{"formula": "VAg2", "sg": "Immm", "xc": "optB88-vdW", "remark": "not the ground state; doubtful", "calculated band gap [eV]": 0.00}
{"formula": "Gd3Co2Zn", "sg": "P4/mmm", "xc": "HSE06", "calculated band gap [eV]": 0.00}
{"formula": "AgIn5", "sg": "I4/mcm", "xc": "HSE06", "calculated band gap [eV]": 0.00}
{"formula": "ScPTe", "sg": "P4/nmm", "xc": "r²SCAN", "calculated band gap [eV]": 0.00}
{"formula": "Al3Sc2In2N7", "sg": "I4/mmm", "case": "ε_biax = -0.75% in the (001) plane", "xc": "HSE06", "calculated band gap [eV]": 1.63}
{"formula": "Nb3S4Se2", "sg": "P3m1", "case": "on the lattice of Re3S4Se2", "xc": "HSE06+D3(BJ)", "calculated band gap [eV]": 0.00}
{"formula": "In7P3As3Sb", "sg": "Imm2", "xc": "HSE06", "calculated band gap [eV]": 0.52}
{"formula": "BiAs2SbSe2Te4", "sg": "Pm", "xc": "HSE06", "calculated band gap [eV]": 0.56}
{"formula": "UCu2Si2", "sg": "P4/nmm", "xc": "OFR2", "calculated band gap [eV]": 0.00, "expt.": "UCu2Si2 (I4/mmm): band gap = 0 eV (a metal, no gap)"}
{"formula": "Lu2C2N4O", "sg": "C2/c", "case": "ε_biax = -1.5% in the (001) plane", "xc": "HSE06", "calculated band gap [eV]": 4.92}
{"formula": "Rh2Pt3Cu2", "sg": "R3m", "case": "at 8 GPa", "xc": "r²SCAN", "calculated band gap [eV]": 0.00}
{"formula": "trinickel silicide", "sg": "Fm-3m", "case": "using the Mn3Si cell parameters", "xc": "HISS", "calculated band gap [eV]": 0.00, "expt.": "unstrained Ni3Si (Pm-3m): band gap = 0 eV (metallic, no gap)"}
{"formula": "LuScCu2O2Se2", "sg": "P4mm", "case": "20 GPa", "xc": "optB88-vdW", "calculated band gap [eV]": 1.56}
{"formula": "Mn3Fe2Ni2", "sg": "R3m", "xc": "HSE06", "calculated band gap [eV]": 0.00}
{"formula": "C7H8N4Te", "sg": "P21", "xc": "rMGGAC", "calculated band gap [eV]": 1.87}
{"formula": "La6MoO12", "sg": "R-3", "xc": "MS1", "calculated band gap [eV]": 2.78}